DFT results

AlCuMg2Te4 (No. 121) by PBEsol => elastic Debye temperature 203.8 K
GaNbZr (No. 139) by r2SCAN => energy of formation -0.52 eV per atom
Pd2Cr (No. 11), under biaxial strain of -1.2% in the (001) plane by PBEsol => longest distance from Pd to its first shell of neighbours 2.770 Å, strain normal to the (001) plane 1.424 %
Ga2TiMg (No. 123) by TM => energy of formation -0.40 eV per atom
PrAg2Ga2 (I4/mmm) by PBEsol => density of states within about 0.2 eV of the Fermi level 2.244 states/eV per atom, spin polarisation near the Fermi level 70.11 %, largest spin moment on one atom 2.024 μB
NaNCO (No. 63) by TPSS (remark: doubtful: it includes the strain energy of another functional's geometry) => energy of formation -0.20 eV per atom
Al3PdNi4 (No. 123) by PET-OMat-S (machine-learned potential) => volume 12.3 Å³ per atom
FeAl3Ba2O8 (No. 143) by HISS => net moment 0.36 μB per atom
NiTa3O8 (No. 8) by r2SCAN => mean distance from the Ta site to its first shell of neighbours 2.007 Å
krypton (No. 229) by HSE06+D3 => computed band gap 8.64 eV [experiment: Kr (solid, Fm-3m): band gap 11.7 eV (20 K, optical absorption)]
SnH8 (No. 119), pressure: 1 GPa by HSE06+D3 => density 2.022 g/cm³, mean distance to the nearest neighbour 1.277 Å, mean distance from the Sn site to its 4 nearest neighbours 1.702 Å
SnCuRhTi (No. 216) by PET-MAD-S 1.6 (machine-learned potential) (remark: doubtful: the cell is unstable against strain in DFT) => longitudinal speed of sound in a polycrystal 4.793 km/s, transverse speed of sound in a polycrystal 2.098 km/s, elastic Debye temperature 283.8 K
CrMo8 (No. 139), under biaxial strain of +2% in the (001) plane by PBEsol (remark: doubtful) => energy relative to the unstrained cell 20.71 meV/atom
CdBeSiO4 (No. 82), in the BeCdGeO4 lattice by r2SCAN => elastic constant C33 106.3 GPa, elastic constant C44 67.66 GPa, Poisson's ratio (Hill average) 0.250, longitudinal speed of sound in a polycrystal 6.388 km/s, transverse speed of sound in a polycrystal 3.688 km/s, elastic Debye temperature 531.2 K
SnAg2BaSe4 (No. 121) by LDA (remark: doubtful: it includes the strain energy of another functional's geometry) => energy of formation -0.66 eV per atom
CrZn2S4 (No. 40) by r2SCAN+rVV10 => net moment 0.29 μB per atom
PbPt2Si2 (No. 194) by r2SCAN => volume 18.6 Å³ per atom
AlZnRh4Sc2 (No. 166) by HSEsol => density of states within about 0.2 eV of the Fermi level 0.253 states/eV per atom
Pb2CaS3 (No. 164), in the CaSn2S3 lattice by HSE06 => computed band gap 1.57 eV
BiInHg2Sr (No. 12) by MACE-MPA-0 (machine-learned potential) => energy of formation -0.35 eV per atom
ReRb2CsO4 (No. 82) by r2SCAN-L => hole mass (harmonic mean over directions) 3.931 m_e
wurtzite ZnS (P63mc), +1.5% biaxial strain in the (11-20) plane by PBEsol (remark: without LO-TO splitting) => top optical phonon 327 cm⁻¹ [experiment: unstrained ZnS (F-43m): highest zone-centre phonon 278 cm⁻¹ (at 16 K, by Raman scattering)]
Au4Li3NaBr8 (No. 166) by r2SCAN => computed band gap 2.98 eV
MnCu2SbS4 (No. 42), magnetic ordering: UUD by HSE06 => net moment 0.13 μB per atom